DFT results

Calculations on the thallium telluride Tl2Te3 [Cc] with BEEF-vdW yield an a of 12.355 Å, a unit-cell parameter b of 6.972 Å, a unit-cell edge length c of 10.627 Å and a β angle of 121.67 deg. With PBEsol, we obtain for the titanium bromide TiBr2 [P-3m1] (remark: it relaxed far from the starting structure) an a of 3.415 Å and a unit-cell edge length c of 6.948 Å. Experimentally, it has a = 3.629, c = 6.492 Å (CdI2 type). Calculations on Bi7O5F11 [C2] with PBEsol yield an a of 13.430 Å, a unit-cell parameter b of 5.557 Å, a unit-cell edge length c of 9.162 Å and a β angle of 95.73 deg. When Bi7O5F11 (C2) is measured, a = 13.524, b = 5.529, c = 9.189 Å (293 K, powder X-ray diffraction, on the paper's own axes). With B3LYP, we obtain for EuCdGeSe4 [Ama2] an a of 11.137 Å, a unit-cell parameter b of 11.029 Å and a unit-cell edge length c of 6.834 Å. In experiments on it, a = 10.752, b = 10.627, c = 6.674 Å (293 K, X-ray diffraction, on the paper's own axes). With PBE0, we obtain for PbBrF [P4/nmm] an a of 4.163 Å and a unit-cell edge length c of 7.939 Å. As measured, PbBrF (P4/nmm) has a = 4.18, c = 7.59 Å (PbFCl type). Calculations on Li2EuGeS4 [I-42m] with rVV10 yield an a of 6.551 Å and a unit-cell edge length c of 7.702 Å. In the lab, it shows a = 6.545, c = 7.696 Å. With B3LYP, we obtain for the mercury chloride HgCl [I4/mmm] an a of 4.908 Å and a unit-cell edge length c of 11.139 Å. Experiment gives it a = 4.46, c = 10.91 Å (HgCl type). With B3LYP, we obtain for the cesium magnesium tin selenide Cs2MgSn3Se8 [P212121] (remark: it relaxed far from the starting structure) an a of 8.165 Å, a unit-cell parameter b of 14.618 Å and a unit-cell edge length c of 19.337 Å. When it is measured, a = 7.905, b = 12.766, c = 18.474 Å (293 K, diffraction, on the paper's own axes). Calculations on Sr2CuO2Br2 [I4/mmm] with B3LYP (remark: it relaxed far from the starting structure) yield an a of 4.010 Å and a unit-cell edge length c of 24.663 Å. As measured, Sr2CuO2Br2 (I4/mmm) has a = 3.991, c = 17.136 Å (diffraction). With optB86b-vdW, we obtain for tetragonal GeO2 an a of 4.444 Å and a unit-cell edge length c of 2.896 Å. In the lab, it shows a = 4.396 Å (298 K, X-ray powder diffraction). With B3LYP, we obtain for Na3Li(SO4)2·6H2O [R3c] an a of 8.515 Å and a unit-cell edge length c of 30.492 Å. When it is measured, a = 8.44, c = 30.19 Å. Calculations on Na2O [Fm-3m] with PBE+D3 yield an a of 5.488 Å. Experimentally, Na2O (Fm-3m) has a = 5.55 Å (fluorite, X-ray diffraction). With revPBE, we obtain for monoclinic InNbO4 an a of 4.922 Å, a unit-cell parameter b of 5.920 Å, a unit-cell edge length c of 5.226 Å and a β angle of 91.09 deg. Experimentally, it has a = 4.836, b = 5.771, c = 5.144 Å (powder X-ray diffraction, on the paper's own axes). With rev-vdW-DF2, we obtain for the cesium yttrium cadmium selenide CsYCdSe3 [Cmcm] an a of 4.251 Å, a unit-cell parameter b of 15.843 Å and a unit-cell edge length c of 11.072 Å. Experiment gives CsYCdSe3 (Cmcm) a = 4.239, b = 15.819, c = 11.064 Å (153 K, diffraction, on the paper's own axes). With revPBE+D3, we obtain for the rhodium silicide RhSi [P21/c] an a of 4.555 Å, a unit-cell parameter b of 4.568 Å, a unit-cell edge length c of 5.453 Å and a β angle of 117.40 deg. Experiment gives RhSi (P21/c) a = 4.589, b = 4.573, c = 5.524 Å (powder, on the paper's own axes). With RPBE, we obtain for cubic perovskite KNiF3 an a of 4.145 Å. Experimentally, it has a = 4.011 Å (cubic, single crystal, 295.6 K, X-ray Bond technique). With RPBE, we obtain for CsCl-type TmCd [Pm-3m] an a of 3.744 Å. In the lab, it shows a = 3.663 Å (CsCl type, 298 K). Calculations on 1T-CrTe2 with vdW-DF-cx yield an a of 3.770 Å and a unit-cell edge length c of 6.016 Å. When it is measured, a = 3.796, c = 6.026 Å (1.6 K, neutron powder diffraction). Calculations on ErPO4 [I41/amd] with r2SCANh yield an a of 6.820 Å and a unit-cell edge length c of 5.961 Å. When it is measured, a = 6.851, c = 5.997 Å (diffraction). Calculations on L12 YbIn3 with vdW-DF2 yield an a of 4.882 Å. Experiment gives YbIn3 (Pm-3m) a = 4.611 Å (diffraction). Calculations on alpha-Bi2O2(SeO3) [Aem2] with LDA yield an a of 11.099 Å, a unit-cell parameter b of 16.118 Å and a unit-cell edge length c of 5.425 Å. Measurements on it find a = 11.425, b = 16.244, c = 5.487 Å (293 K, diffraction, on the paper's own axes). Calculations on CsLiSO4 [Pnma] with rev-vdW-DF2 yield an a of 8.602 Å, a unit-cell parameter b of 5.465 Å and a unit-cell edge length c of 9.604 Å. Experiment gives it a = 8.82, b = 5.456, c = 9.456 Å (diffraction, on the paper's own axes). With vdW-DF2, we obtain for CdSc2S4 [Fd-3m] an a of 11.019 Å. When it is measured, a = 10.733 Å (spinel). Calculations on α-WB [I41/amd] with revPBE yield an a of 3.153 Å and a unit-cell edge length c of 17.029 Å. Experimentally, WB (I41/amd) has a = 3.115, c = 16.93 Å (α, MoB type). With PBE0, we obtain for cubic Ag2WO4 an a of 9.428 Å. Experimentally, Ag2WO4 (Fd-3m) has a = 9.335 Å (powder X-ray diffraction). With revPBE, we obtain for intermetallic ErPdBi [F-43m] an a of 6.738 Å. In the lab, it shows a = 6.595 Å (300 K, powder X-ray diffraction). With PBE+D3, we obtain for β-GeS2 [P21/c] an a of 6.723 Å, a unit-cell parameter b of 16.133 Å, a unit-cell edge length c of 11.272 Å and a β angle of 90.97 deg. Measurements on it find a = 6.695, b = 16.037, c = 11.423 Å (monoclinic layered, single crystal, 300 K, single-crystal X-ray diffraction, on the paper's own axes). With r²SCAN, we obtain for CoSn-type RhPb an a of 5.714 Å and a unit-cell edge length c of 4.474 Å. Experiment gives it a = 5.678, c = 4.428 Å (CoSn type, X-ray diffraction). Calculations on the iridium silicide IrSi3 [P63mc] with HSE06 yield an a of 4.727 Å and a unit-cell edge length c of 6.338 Å. Experiment gives it a = 4.35, c = 6.63 Å (hexagonal). Calculations on LiBO2 [P21/c] with PBE0 yield an a of 5.677 Å, a unit-cell parameter b of 4.352 Å, a unit-cell edge length c of 6.602 Å and a β angle of 110.67 deg. Experimentally, it has a = 5.853, b = 4.346 Å (monoclinic, infinite BO2 chains, single crystal, P2_1/c setting, single-crystal XRD, on the paper's own axes). With LAK, we obtain for Cs2CdGe3Se8 [P212121] an a of 7.884 Å, a unit-cell parameter b of 13.103 Å and a unit-cell edge length c of 18.270 Å. In the lab, Cs2CdGe3Se8 (P212121) shows a = 7.705, b = 12.682, c = 17.821 Å (293 K, diffraction, on the paper's own axes). With optB86b-vdW, we obtain for Cs2ZnGe3Se8 [P212121] an a of 7.586 Å, a unit-cell parameter b of 12.388 Å and a unit-cell edge length c of 17.791 Å. When it is measured, a = 7.576, b = 12.619, c = 17.654 Å (293 K, diffraction, on the paper's own axes).